CaFe2O4-type strontium yttrate was studied in DFT-HSE06, where its calculated smallest direct band-gap energy E_g,dir equals 5.31 eV and its calculated band gap with SOC equals 5.31 eV. Measurements on SrY2O4 (Pnma) find a band gap of 6.1 eV (vacuum-ultraviolet reflectance). Rb2BaPt2(CN)8 (space group P4/mmm) was studied in DFT-HSE06, where its calculated smallest direct band-gap energy E_g,dir equals 2.80 eV. Within DFT-r2SCAN, 4H-carborundum is found to have a calculated smallest direct band-gap energy E_g,dir of 3.79 eV. As measured, SiC (cubic, F-43m) has a smallest direct gap of 6.0 eV (300 K). Within DFT-HSE06, CuSbS (space group Pnma, #62) is found to have a calculated smallest direct band-gap energy E_g,dir of 0.79 eV, a mass density of 5.26 g/cm3 and a formation energy with respect to competing phases of 13 meV/atom.